First-principles data

N12-SX gives CdMn2TiO6 (space group R3) (on the lattice of CdMn2SnO6) a theoretical electronic band gap of 2.30 eV.
HSE06 predicts that Au2 Ca1 Ga4 Y1 (space group Amm2, No. 38) has a theoretical electronic band gap of 0.00 eV.
HSEsol gives Mo1 O12 Y6 (space group R-3, No. 148) (+3% [11-20] uniaxial strain, lateral dimensions fixed) a theoretical electronic band gap of 3.65 eV.
When LiO (P63/mmc) at ambient pressure is measured, the optical gap is 3.0 eV (powder, 295 K, UV/Vis diffuse reflectance). HSE06 predicts that LiO (space group P42/mnm) (at 6 GPa) has a theoretical electronic band gap of 5.54 eV.
HSE06 gives Sc2S2Te (space group Immm) a theoretical electronic band gap of 1.60 eV.
PBEsol predicts that Y3LuO6 (space group P3m1) has a theoretical electronic band gap of 4.14 eV.
M06-HF predicts that ScAl3N4 (space group Amm2) (+2% biaxial strain in the (010) plane, other dimensions held) has a theoretical electronic band gap of 9.62 eV.
HSE06 gives At4 Cs3 Fr1 (space group Im-3m, No. 229) a theoretical electronic band gap of 3.63 eV.
PBEsol predicts that ordered Si0.5Sn0.5 (space group Pmma, No. 51) (+1.2% (001) biaxial strain) has a theoretical electronic band gap of 0.00 eV.
r²SCAN gives Ta2Sn (space group P63/mmc) a theoretical electronic band gap of 0.00 eV.
optB86b-vdW predicts that Lu1 Na1 O2 (space group P63/mmc, No. 194) has a theoretical electronic band gap of 3.55 eV.
HLE17 gives Cs2CaI3Cl (space group Immm) a theoretical electronic band gap of 4.71 eV.
PBEsol gives ordered Sn0.5Ge0.25Si0.25 (space group P3m1, No. 156) (+1.5% equibiaxial strain in (11-20), other strain components zero) a theoretical electronic band gap of 0.00 eV.
Experiment gives LaCuOTe (P4/nmm) a band gap of 2.31 eV (298 K, bulk sample). vdW-DF2 gives LaCuOTe (space group P4/nmm) a theoretical electronic band gap of 1.38 eV.
PBEsol predicts that Cd3 Mg1 Se1 Te3 (space group P3m1, No. 156) has a theoretical electronic band gap of 0.54 eV.
r2SCAN+rVV10 gives In1 Ni5 (space group Cmmm, No. 65) a theoretical electronic band gap of 0.00 eV.
HSE06 predicts that Ge2 Sb1 Tl1 (space group I-42d, No. 122) has a theoretical electronic band gap of 0.00 eV.
HSEsol+SOC predicts that Cd7 S2 Se3 Te2 (space group R3m, No. 160) has a theoretical electronic band gap of 0.36 eV.
Experiment gives unstrained SnS (orthorhombic (GeS-type, Pnma)) a band gap of 1.16 eV (single crystal, 20 K, x-polarised optical absorption). B3PW91 predicts that alpha-SnS (-0.75% uniaxial strain parallel to [010]) has a theoretical electronic band gap of 1.88 eV.
LDA predicts that double perovskite LiLa2NbO6 (-1% (001) biaxial strain) has a theoretical electronic band gap of 3.38 eV.
M11 predicts that GeSi2 (space group I-4m2) (-3% biaxial strain in the (001) plane) has a theoretical electronic band gap of 4.51 eV.
Measurements on unstrained SnO2 (rutile, P42/mnm) find a band gap of 3.5 eV. mBEEF gives rutile SnO2 (space group P42/mnm) (-1.5% uniaxial strain along [110]) a theoretical electronic band gap of 1.77 eV.
HISS predicts that In2Ga2S3Se (space group Cm) (+3% biaxial strain in the (100) plane, other dimensions held) has a theoretical electronic band gap of 1.68 eV.
evGW0@r2SCAN predicts that As1 Cd1 Ga1 Se1 (space group R3m, No. 160) has a theoretical electronic band gap of 1.23 eV.